Be2Mg3Se2Te3 in R3m by PET-OMat-S (machine-learned potential) => atomic volume 26.8 Å³ per atom
HfSnS3Te in P3m1 by vdW-DF3-opt2 => atomic volume 24.8 Å³ per atom
MnP-type ZrTe in Pnma, at 1 GPa by PBEsol => atomic volume 23.5 Å³ per atom; vs measured: ZrTe (Pnma) at ambient pressure: volume 24.20 Å³/atom (293 K, diffraction)
Gd$_{3}$Si$_{2}$ in No. 127 by PBEsol => total magnetic moment per atom 4.45 μB per atom
NiPtAu2Ag4 in Pm by PBEsol => density of states N(E) averaged over approximately E$_{F}$ ± 0.2 eV 0.472 states/eV per atom
beta-SnS, uniaxial strain ε = +0.8% along [010] by TASK => median energy of optical transitions 3.754 eV
PbGe$_{4}$S$_{2}$Te$_{3}$ in No. 8 by mBEEF (remark: doubtful: it includes the strain energy of another functional's geometry) => E$_{f}$ -0.10 eV atom⁻¹
Ir8Si in I4/mmm by MACE-MPA-0 (machine-learned potential) => G$_{H}$ 133.7 GPa, VRH-averaged elastic modulus E 359.4 GPa, elastic stiffness c11 578.2 GPa, elastic stiffness c12 255.2 GPa, elastic stiffness c13 315.8 GPa, elastic stiffness c33 524.7 GPa